- GeSi2N4 (Pm), C replacing N (site 2 of 8), 1 in 16: revPBE theoretical largest gap near E_F 1.949 eV, theoretical gap between the highest occupied and lowest unoccupied levels 0.542 eV
- PbIn4Te3 (I4/mcm): DFT-r2SCAN lattice parameter a 8.825 Å, cell parameter along the c axis 12.90 Å
- diamond-cubic Ge(0 0 1) surface (Fd-3m), 5.7 Å film, hydrogen-capped: r2SCAN+rVV10 electron affinity (EA) 3.1 eV
- Ga2NP (R3m): MS2 (remark: doubtful) mean density of states in a window of roughly ±0.4 eV centred on E_F 0.056 states/eV per atom
- ordered WGe0.5Si0.5 (P-6m2): PET-OMat-S (machine-learned potential) average volume per atom 15 Å3/atom
- CdZnSeTe (P3m1): DFT-PBE lattice parameter a 4.372 Å, cell parameter along the c axis 7.168 Å
- TaTi2Ge2Si4 (P2): optB88-vdW ΔH_f -0.4 eV/atom
- ordered Ta1.5Nb0.5O5 (Pm), neutral vacant O site (site 2 of 10), 28-atom cell: DFT-PBE mean outward relaxation of the nearest neighbours around the defect 0.072 Å, largest displacement of a host atom 0.287 Å
- Ni4Co2Fe(11-20) surface (R-3m), 3.7 Å film: EAM (force field) specific surface energy 2.1 J m⁻²
- 1T-NiTe2(10-10) surface (P-3m1), 16.6 Å film: DFT-PBE (remark: doubtful: it includes the strain energy of another functional's geometry) specific surface energy 0.4 J m⁻²
- niggliite (SnPt), (11-20) surface, 8.2 Å film: DFT-PBEsol specific surface energy 1.3 J m⁻²
- L11 CuNi (R-3m), (11-20) surface, 5.0 Å film: DFT-r2SCAN (remark: doubtful: it includes the strain energy of another functional's geometry) specific surface energy 2.3 J m⁻²
- Li2CN2 (I4/mmm): PW91 theoretical largest gap near E_F 3.778 eV, theoretical gap between the highest occupied and lowest unoccupied levels 3.778 eV
- Ta2O5, slab model of the (010) surface, about 13 Å thick, with S for the outermost O: DFT-PBE (remark: doubtful) mean density of states in a window of roughly ±0.2 eV centred on E_F 0.283 states/eV per atom
- BaAg2O2 (I41/amd), neutral Ba vacancy, 30-atom cell: DFT-r2SCAN largest displacement of a host atom 0.477 Å
- marcasite-type FeSe2 (Pnnm), (010) surface, 11.6 Å film: HSEsol (remark: doubtful) electron affinity (EA) 4.7 eV
- WMoN2 (P63/mmc), C substituting for N, 1 in 16: DFT-PBEsol mean density of states in a window of roughly ±0.4 eV centred on E_F 0.369 states/eV per atom
- beta-GaAlO3(1 0 0) surface, 15.7 Å film: revPBE (remark: doubtful: it includes the strain energy of another functional's geometry) specific surface energy 0.7 J m⁻²
- ordered Al0.7In0.1Ga0.2P (Pm): GFN1-xTB (tight binding) energy relative to the composition-weighted average of In4GaP5 and Al4GaP5 in their R3m forms -62.46 meV/atom
- Cu2As(0 0 1) surface (P4/nmm), 11.9 Å film: DFT-PBE work function Φ 4.8 eV
- ordered In0.5Al0.5N(11-20) surface (P3m1), 5.0 Å film: DFT (LDA) (remark: doubtful: it includes the strain energy of another functional's geometry) specific surface energy 1.9 J m⁻²
- In5AlAs6 (P1), P substituting for As (site 4 of 6), 1 in 12: DFT-PBE substitution energy E_sub 0.0 eV
- CuAl(10-10) surface (R-3m), 4.0 Å film: DFT-PBE work function Φ 4.4 eV
- hcp Pb(0001) surface, 17.5 Å film: PW91 mean density of states in a window of roughly ±0.2 eV centred on E_F 0.516 states/eV per atom
- Cu3Ba2LuO6(1 0 1) surface (P4/mmm), 10.9 Å film: DFT-r2SCAN mean nearest-neighbour distance 2.027 Å, z_max − z_min of the slab's atomic positions 9.591 Å, minimum distance between any two atoms 1.779 Å
- Hg2SSe (P3m1), (11-20) surface, 8.5 Å film: HSEsol theoretical minimum direct energy gap 1.597 eV
- ZnPS3 (C2/m), sheet, 2 layers: HSE06@PBE theoretical electronic band gap 3.3 eV; vs experiment: bulk ZnPS3 (C2/m): band gap = 3.5 eV
- orthorhombic NiGe(0 1 0) surface (Pnma), 7.0 Å film: DFT (LDA) work function Φ 4.6 eV
- TaVSe4(1 0 0) surface (Cmmm), 8.7 Å film: DFT-PBEsol mean density of states in a window of roughly ±0.2 eV centred on E_F 0.543 states/eV per atom, electron spin polarization in an energy window around E_F 65.42 %, largest local magnetic moment (spin contribution) 1.558 μB
- zinc-blende BP (F-43m): DFT-r2SCAN largest normal-mode wavenumber at the simulation cell's Brillouin-zone center 818.6 cm^-1
- Mo2Nb(1 0 0) surface (Fmmm), 4.8 Å film: DFT-PBEsol mean nearest-neighbour distance 2.516 Å, z_max − z_min of the slab's atomic positions 3.010 Å, minimum distance between any two atoms 2.466 Å
- ordered HfTi2Si0.5Ge0.5O8 (I222): DFT-PBEsol average volume per atom 11 Å3/atom